Fe3GaN (space group #63) by DFT (PBEsol) -> lowest zone-center optical phonon frequency (negative if imaginary) 100.0 1/cm
SrPb2Te3 (space group #71) by r2SCAN meta-GGA -> formation energy -1.01 eV/atom
Li2HgSiSe4 (space group #40) by PET-OMAD-S (machine-learned potential) -> formation energy -0.71 eV/atom
Pb4SnS2Se3 (space group #166) by PBE0 -> mean atomic volume 27.9 Å3/atom
ZnInPO (space group #26), -1.5% [100] uniaxial strain by r2SCAN meta-GGA -> mean density of states in a window of roughly ±0.2 eV centred on E_F 0.051 states/eV per atom, strain energy per atom 1.382 meV atom⁻¹, uniaxial stress σ (positive in tension) -1.672 GPa
Be8HfSc3 (space group #69) by r2SCAN meta-GGA -> density 3.917 g/cc, average nearest-neighbor distance 2.376 Å, lattice constant a 6.293 Å, lattice constant b 7.747 Å, cell length c 13.41 Å, average Sc-site bond length (12 nearest neighbors) 2.745 Å
Zr4PdPtNi2Si4 (space group #6) by AM05 -> electron band mass 0.88 m0
AgInTeS (space group I212121), -2% uniaxial strain along [100] by r2SCAN meta-GGA -> strain energy per atom 0.782 meV atom⁻¹, uniaxial stress σ (positive in tension) -0.411 GPa
ordered Cs2CaCl2I0.5Br1.5 (space group #38) by DFT-LDA -> electron band mass 0.35 m0
B2PAs (space group R3m), -1.2% biaxial strain in the (10-10) plane by DFT (PBEsol) -> cell length c 15.92 Å, density 4.297 g/cc, average nearest-neighbor distance 1.964 Å, shortest bond length from As to its first coordination sphere 2.017 Å, maximum distance from As to its first-shell neighbors 2.056 Å, out-of-plane strain normal to (10-10) 0.380 %
RhSn2 (space group Fddd) by MACE-MPA-0 (machine-learned potential) -> mean atomic volume 20.4 Å3/atom [measured: RhSn2 (I4/mcm): volume = 19.37 Å³/atom (diffraction)]
silver gallate (AgGaO2) (space group #33), [001], [010] shear strain component = +5.4% by mBJ -> absorption edge at α = 10 μm⁻¹ 4.524 eV, reflectance R at λ = 589 nm 9.210 %, optical constant n at 589 nm 1.866, extinction coefficient k at 589 nm 0.083, optical constant n at 193 nm 1.861, extinction coefficient k at 193 nm 0.401